{"compound": "NbMo2Se6", "system": "neutral Nb-on-Mo antisite (site 2 of 2) in a sheet, 27-atom cell", "method": "DFT (PBEsol)", "remark": "doubtful: the moment doesn't fit the electron count, so bands are partly filled on this k-mesh", "calculated widest gap near the Fermi level [eV]": 1.216, "calculated gap between filled and empty levels [eV]": 0.000}
{"compound": "zinc-blende MgSe", "space_group": "F-43m", "system": "Ge substituting for Mg, 1 in 27", "method": "DD-r2SCANH", "calculated widest gap near the Fermi level [eV]": 2.990, "calculated gap between filled and empty levels [eV]": 2.990, "expt.": "undoped MgSe (zinc blende, F-43m): band gap = 4.05 eV (300 K)"}
{"compound": "GaP (gallium phosphide)", "system": "Cl substitutional on P, 1 out of 16", "method": "hybrid DFT (HSE06)", "calculated widest gap near the Fermi level [eV]": 1.704, "calculated gap between filled and empty levels [eV]": 0.000, "expt.": "GaP (F-43m): band gap = 2.2 eV (p-type)"}
{"compound": "ZnTa₂O₆ (zinc tantalate)", "space_group": "P4₂/mnm, #136", "system": "Hf substitutional on Ta, 1 out of 8", "method": "hybrid DFT (HSE06)", "calculated widest gap near the Fermi level [eV]": 4.396, "calculated gap between filled and empty levels [eV]": 0.000, "expt.": "undoped ZnTa2O6 (Pbcn): band gap = 4.36 eV"}
{"compound": "Sn₄PtS₁₀", "space_group": "P-3m1, #164", "system": "neutral missing Sn atom (site 2 of 2), 45 atoms/cell", "method": "HSE06+D3(BJ)", "calculated widest gap near the Fermi level [eV]": 0.864, "calculated gap between filled and empty levels [eV]": 0.864}
{"compound": "double perovskite Sr2AlTaO6", "space_group": "Fm-3m", "system": "Lu substituting for Ta, 1 in 4", "method": "DFT (r2SCAN)", "calculated widest gap near the Fermi level [eV]": 3.906, "calculated gap between filled and empty levels [eV]": 0.000}
{"compound": "Sn₅S₆Se₄", "system": "N substitutional on S (site 2 of 3) in a sheet, 1 out of 12", "method": "hybrid DFT (HSE06)", "calculated widest gap near the Fermi level [eV]": 1.528, "calculated gap between filled and empty levels [eV]": 1.528, "net spin moment of the cell [μB]": 1, "largest spin moment on one atom [μB]": 0.608}
{"compound": "Ag₂ZnSiO₄", "space_group": "Pc, #7", "system": "Na substitutional on Ag (site 2 of 2), 1 out of 8", "method": "hybrid DFT (HSE06)", "calculated widest gap near the Fermi level [eV]": 2.403, "calculated gap between filled and empty levels [eV]": 2.403}
{"compound": "CsB₂TaO₆", "space_group": "Pmn2₁, #31", "system": "Ga substitutional on B, 25% Ga-doped", "method": "DFT (PBEsol)", "calculated widest gap near the Fermi level [eV]": 3.224, "calculated gap between filled and empty levels [eV]": 3.224}
{"compound": "Ga4PAs2Sb", "space_group": "Pm", "system": "neutral Sb vacancy, 32-atom cell", "method": "HSE12s", "calculated widest gap near the Fermi level [eV]": 0.298, "calculated gap between filled and empty levels [eV]": 0.000, "largest spin moment on one atom [μB]": 0.111}
{"compound": "ε-indium sulfide", "method": "HISS", "calculated widest gap near the Fermi level [eV]": 2.166, "calculated gap between filled and empty levels [eV]": 2.166, "expt.": "In2S3 (I41/amd): band gap = 2.12 eV (powder, optical characterisation)"}
{"compound": "NbSe₂ICl", "space_group": "P-1, #2", "system": "neutral missing Cl atom, 30 atoms/cell", "method": "HSEsol", "calculated widest gap near the Fermi level [eV]": 1.195, "calculated gap between filled and empty levels [eV]": 1.195, "net spin moment of the cell [μB]": 1, "largest spin moment on one atom [μB]": 0.791}
{"compound": "Ag₄TiTe₄", "space_group": "I-42m, #121", "method": "DFT (PBEsol)", "calculated widest gap near the Fermi level [eV]": 0.981, "calculated gap between filled and empty levels [eV]": 0.981}
{"compound": "Zn₂GeO₄ (zinc germanate)", "space_group": "R-3, #148", "system": "Ga substitutional on Ge, 1 out of 6", "method": "DFT (r2SCAN)", "calculated widest gap near the Fermi level [eV]": 2.564, "calculated gap between filled and empty levels [eV]": 0.000, "expt.": "undoped Zn2GeO4 (R-3): band gap = 4.4 eV (powder, diffuse reflectance)"}
{"compound": "Cs₂BiCl₅", "space_group": "I4mm, #107", "method": "DFT (r2SCAN)", "calculated widest gap near the Fermi level [eV]": 3.677, "calculated gap between filled and empty levels [eV]": 3.677}
{"compound": "Rb2CN2", "space_group": "C2/m", "method": "M06-2X", "calculated widest gap near the Fermi level [eV]": 6.072, "calculated gap between filled and empty levels [eV]": 6.072}
{"compound": "rutile germanium dioxide", "space_group": "P4₂/mnm, #136", "method": "r2SCAN50", "calculated widest gap near the Fermi level [eV]": 7.680, "calculated gap between filled and empty levels [eV]": 7.680, "expt.": "band gap = 4.68 eV (rutile, 10 K, optical absorption)"}
{"compound": "CdZn7O8", "space_group": "P3m1", "system": "neutral O vacancy (site 5 of 8), 64-atom cell", "method": "DSH", "calculated widest gap near the Fermi level [eV]": 2.231, "calculated gap between filled and empty levels [eV]": 2.231}
{"compound": "Pb₅SnS₄Se₂", "space_group": "Pm, #6", "system": "neutral antisite S on the Se sublattice (next to 5 Pb and 1 Sn), 24 atoms/cell", "method": "hybrid DFT (HSE06)", "calculated widest gap near the Fermi level [eV]": 0.686, "calculated gap between filled and empty levels [eV]": 0.686}
{"compound": "TlBr (thallium bromide)", "space_group": "P6₃/mmc, #194", "system": "Hg substitutional on Tl, 1 out of 18", "method": "GW (G0W0 from r2SCAN)", "remark": "doubtful", "calculated widest gap near the Fermi level [eV]": 1.461, "expt.": "undoped TlBr (Pm-3m): band gap = 2.7 eV"}
{"compound": "In₂Ga₂PAs₃", "space_group": "P1, #1", "system": "Sn substitutional on In (site 1 of 4), 1 out of 8", "method": "mBEEF", "calculated widest gap near the Fermi level [eV]": 0.344, "calculated gap between filled and empty levels [eV]": 0.000}
{"compound": "Cs₂TiF₄Cl₂", "space_group": "C2/m, #12", "system": "Br substitutional on Cl, 1 out of 8", "method": "hybrid DFT (HSE06)", "calculated widest gap near the Fermi level [eV]": 4.447, "calculated gap between filled and empty levels [eV]": 4.447}
{"compound": "Cd5HgS4Te2", "space_group": "P1", "method": "r2SCAN+SOC", "calculated widest gap near the Fermi level [eV]": 0.272, "calculated gap between filled and empty levels [eV]": 0.272}
{"compound": "BaZnP₂O₇ (barium zinc pyrophosphate)", "space_group": "P-1, #2", "system": "Hg substitutional on Zn, 1 out of 4", "method": "DD-RSH-CAM", "calculated widest gap near the Fermi level [eV]": 7.800, "calculated gap between filled and empty levels [eV]": 7.800}
{"compound": "HgZn4S5", "space_group": "I-4", "system": "neutral S vacancy (next to 1 Hg and 3 Zn), 30-atom cell", "method": "WC", "calculated widest gap near the Fermi level [eV]": 2.154, "calculated gap between filled and empty levels [eV]": 2.154}
{"compound": "BaMoO₄ (barium molybdate)", "space_group": "I4₁/amd, #141", "system": "P substitutional on O, 1 out of 32", "method": "hybrid DFT (HSE06)", "calculated widest gap near the Fermi level [eV]": 1.516, "calculated gap between filled and empty levels [eV]": 1.516, "net spin moment of the cell [μB]": 1, "largest spin moment on one atom [μB]": 0.417, "expt.": "undoped BaMoO4 (scheelite, I41/a): optical gap = 4.5 eV (powder, ball-milled 5 h at 500 rpm, crystallite size 24 nm, UV-Vis absorption)"}
{"compound": "HCuOF", "space_group": "P2₁/c, #14", "method": "hybrid DFT (HSE06)", "calculated widest gap near the Fermi level [eV]": 4.219, "calculated gap between filled and empty levels [eV]": 4.219, "largest spin moment on one atom [μB]": 0.796}
{"compound": "Cs₂TaOCl₅", "space_group": "I4mm, #107", "system": "neutral missing Cl atom (site 2 of 2), 36 atoms/cell", "method": "DD-r2SCANH", "calculated widest gap near the Fermi level [eV]": 3.530, "net spin moment of the cell [μB]": 1, "largest spin moment on one atom [μB]": 0.759}
{"compound": "Si2GeN4", "space_group": "P21/m", "system": "neutral Si vacancy (site 2 of 2), 28-atom cell", "method": "hybrid DFT (HSE06)", "calculated widest gap near the Fermi level [eV]": 2.759, "calculated gap between filled and empty levels [eV]": 0.000, "net spin moment of the cell [μB]": 4, "largest spin moment on one atom [μB]": 0.677}
{"compound": "Ba₂Ag₅BiS₆", "space_group": "C2/m, #12", "system": "As substitutional on S (next to 3 Ag, 2 Ba and 1 Bi), 16.7% As-doped", "method": "MS0", "calculated widest gap near the Fermi level [eV]": 0.793, "calculated gap between filled and empty levels [eV]": 0.000}
{"compound": "In₂Ga₂Se₃Te", "space_group": "P3m1, #156", "system": "neutral missing Te atom (site 1 of 2), 48 atoms/cell", "method": "Hartree-Fock", "calculated widest gap near the Fermi level [eV]": 5.524, "calculated gap between filled and empty levels [eV]": 5.524}
{"compound": "Ga₈Se₅S₃", "space_group": "P3m1, #156", "system": "neutral missing Se atom (site 4 of 5), 48 atoms/cell", "method": "HISS", "calculated widest gap near the Fermi level [eV]": 1.302, "calculated gap between filled and empty levels [eV]": 1.302}